At the DFT (PBEsol) level, LaZn3 (Pmmn) shows a volume of 20.0 Å³ per atom.

According to optB86b-vdW, CdHg<sub>2</sub>Te<sub>4</sub>Zn (Pmm2) has a volume of 33.7 Å³ per atom.

At the SCAN+rVV10 level, AgAlCu<sub>2</sub> (Pmm2) shows a volume of 13.3 Å³ per atom.

According to r2SCAN meta-GGA, cupric oxide (CuO) (P4<sub>2</sub>/mmc) has a volume of 10.7 Å³ per atom. As measured, CuO (C2/c) has a volume of 10.13 Å³/atom (diffraction).

At the HSE06 hybrid DFT level, LaPt<sub>3</sub>Rh<sub>2</sub> (Cmmm) shows a volume of 17.9 Å³ per atom.

According to vdW-DF3-opt2, RhPt (R-3m) has a volume of 14.6 Å³ per atom.

According to SevenNet-l3i5 (machine-learned potential), Nb<sub>4</sub>TaW (P2/m) has a volume of 18.1 Å³ per atom.

At the PET-MAD-S 1.6 (machine-learned potential) level, Ag<sub>4</sub>AsBa<sub>2</sub>Ca<sub>2</sub>P<sub>3</sub> (Cm) shows a volume of 23.7 Å³ per atom.

According to TM, GeZr<sub>2</sub> (I4/mcm) has a volume of 19.7 Å³ per atom.

At the DFT (PBEsol) level, Be<sub>2</sub>P<sub>3</sub>SbSi<sub>2</sub> (C2) shows a volume of 18.2 Å³ per atom.

At the MACE-MPA-0+D3(BJ) (machine-learned potential) level, BrCl<sub>3</sub>Na<sub>4</sub> (Pm-3m) shows a volume of 22.9 Å³ per atom.

According to r2SCAN meta-GGA, Al<sub>2</sub>BGaP<sub>4</sub> (P3m1) ((0001) biaxial strain, ε = +1.5%) has a volume of 18.7 Å³ per atom.

According to PET-MAD-S 1.6+D3(BJ) (machine-learned potential), CuPt-ordered AsGa<sub>2</sub>P has a volume of 21.2 Å³ per atom.

At the DFT (PBEsol) level, SSe<sub>3</sub>Zn<sub>4</sub> (P-43m) (at a pressure of 2 GPa) shows a volume of 21.0 Å³ per atom.

According to AM05, Ca2Pt3Au (R-3m) has a volume of 18.8 Å³ per atom.

At the HSE12s level, AlGaTe3 (Cc) (+1% biaxial strain in the (100) plane) shows a volume of 32.9 Å³ per atom.

According to r2SCAN meta-GGA, Cu2SiS2Te (Imm2) (at 8 GPa) has a volume of 18.5 Å³ per atom.

At the r2SCAN meta-GGA level, Al<sub>4</sub>As<sub>3</sub>N (Amm2) shows a volume of 19.2 Å³ per atom.

According to TPSS, Hg<sub>3</sub>PbS<sub>4</sub> (P-43m) has a volume of 29.3 Å³ per atom.

According to r2SCAN meta-GGA, BaCl<sub>4</sub>Cs<sub>2</sub> (I4/mmm) has a volume of 44.5 Å³ per atom.

According to B3LYP, CsAlSe3 (Cc) (+0.8% biaxial strain in the (001) plane) has a volume of 38.4 Å³ per atom.

According to DFT (PBEsol), SnGe7Si4 (P3m1) has a volume of 22.7 Å³ per atom.

At the r²SCAN+rVV10 level, LaAu2B2C (I4/mmm) shows a volume of 14.4 Å³ per atom.

At the r²SCAN+rVV10 level, Hf<sub>2</sub>S<sub>3</sub>Se<sub>3</sub>W (P3m1) shows a volume of 22.1 Å³ per atom.

According to DFT (PBEsol), alpha-cristobalite GeO2 (P41212) has a volume of 14.9 Å³ per atom. Experiment gives GeO2 (P42/mnm) a volume of 9.26 Å³/atom (diffraction).

According to HSE06 hybrid DFT, CdZn4O5 (R3m) (+1% biaxial strain in the (0001) plane) has a volume of 12.9 Å³ per atom.

According to EAM (force field), B20 AlPt has a volume of 15.3 Å³ per atom.

At the vdW-DF-cx level, S<sub>4</sub>Se<sub>2</sub>Ti<sub>2</sub>Zr (P3m1) shows a volume of 20.4 Å³ per atom.

According to DFT (PBEsol), GaSTe (Cmcm) (at a pressure of 4.5 GPa) has a volume of 21.1 Å³ per atom.

At the HISS level, Pt2CuZn (P4/mmm) shows a volume of 13.8 Å³ per atom.

According to MACE-MPA-0 (machine-learned potential), CrFe2Ir9 (P-3m1) has a volume of 14.0 Å³ per atom.

According to PET-OMat-S (machine-learned potential), Al<sub>2</sub>PdZr (Cmcm) has a volume of 17.3 Å³ per atom.